Computed values

- Lu4Ge3 (I-43d, #220), at 1.5 GPa: DFT (r2SCAN) volume 22 Å^3/atom
- Pd2Ni (P-3m1, #164): DFT (r2SCAN) volume 14 Å^3/atom
- WZ AlAs, uniaxially strained by -1% along [0001]: PBEsol+D3 volume 23 Å^3/atom [experiment: unstrained AlAs (F-43m): volume = 22.67 Å³/atom (diffraction)]
- Mo4AuGeC2 (P-6m2, #187), uniaxially strained by -2.4% along [11-20]: DFT (r2SCAN) volume 14 Å^3/atom
- Hf6Zn4InPb (I4/mmm): hybrid DFT (HSE06) volume 20 Å^3/atom
- W2MoCo3 (Pmm2, #25), at 6 GPa: hybrid DFT (HSE06) volume 13 Å^3/atom
- HfTa2Zn3 (P4/mmm, #123): SOGGA11 volume 18 Å^3/atom
- YAlGeO5 (Pbam, #55): DFT (r2SCAN) volume 11 Å^3/atom
- Pt4Co4Ga (I4/mmm, #139): SevenNet-0 (machine-learned potential) volume 14 Å^3/atom
- rock-salt TaC (Fm-3m), -2.4% biaxial strain in the (111) plane: LAK volume 11 Å^3/atom [experiment: unstrained TaC (Fm-3m): volume = 11.04 Å³/atom (diffraction)]
- SiP (Pnnm, #58), at 8 GPa: DFT-LDA volume 16 Å^3/atom [experiment: SiP (Cmc21) at ambient pressure: volume = 20.64 Å³/atom (293 K, diffraction)]
- CaRhAs (P213, #198): DFT (r2SCAN) volume 22 Å^3/atom
- ZnRhTe (F-43m, #216), +2.4% isotropic strain within the (110) plane: PET-OMAD-S (machine-learned potential) volume 19 Å^3/atom
- Mo4WAl (C2/m): DFT (r2SCAN) volume 16 Å^3/atom
- Ca2HfO4 (I4/mmm, #139): DFT (r2SCAN) volume 14 Å^3/atom
- MnP-type PdGe (Pnma), -2.4% biaxial strain in the (001) plane: BEEF-vdW volume 17 Å^3/atom [experiment: unstrained PdGe (Pnma): volume = 15.75 Å³/atom (diffraction)]
- BaAg2GeSSe3 (Cm, #8), uniaxially strained by -2.25% along [100]: SevenNet-0 (machine-learned potential) volume 27 Å^3/atom
- ZrTaPt8 (Cmmm, #65): DFT (PBEsol) volume 16 Å^3/atom
- Mo3Cr3Ge2 (R32, #155): DFT (PBEsol) volume 13 Å^3/atom
- H3Se2 (P1, #1), at 1 GPa: r2SCAN+D3(BJ) volume 16 Å^3/atom
- Li3PO4 (P-43m, #215): DFT (PBEsol) volume 10 Å^3/atom [experiment: Li3PO4 (Pnma): volume = 9.83 Å³/atom (diffraction)]
- SrPtGa (P213, #198): DFT (r2SCAN) volume 25 Å^3/atom
- Au2SbSe (R-3m, #166): hybrid DFT (HSE06) volume 22 Å^3/atom
- RbKCuAs (P21/m, #11): PET-OMat-S (machine-learned potential) volume 30 Å^3/atom
- CuIn3As2S2 (P-4m2, #115): PET-MAD-S 1.6 (machine-learned potential) volume 25 Å^3/atom
- Ta8Co2AlGa (P422, #89), -3% isotropic strain within the (001) plane: DFT (PBEsol) volume 15 Å^3/atom
- Heusler TiCo2Al (Fm-3m, #225), uniaxially strained by +2% along [001]: DFT (PBEsol) volume 12 Å^3/atom
- Sr2FeZnO6 (Fm-3m, #225): DFT (r2SCAN) volume 12 Å^3/atom
- LuCr2Ga2 (I4/mmm): MACE-MPA-0 (machine-learned potential) volume 17 Å^3/atom
- ScPTe (P4/nmm): hybrid DFT (HSE06) volume 23 Å^3/atom
- Fe9Ge (C2/m, #12), without spin polarization: DFT (PBEsol) (remark: doubtful: the cells may differ in a second way, such as a distortion that only some of them made, so their differences needn't come from the stated change) volume 10 Å^3/atom
- Fe6PtNi (Fm-3m, #225), +1.5% isotropic strain within the (110) plane: MACE-MPA-0 (machine-learned potential) volume 12 Å^3/atom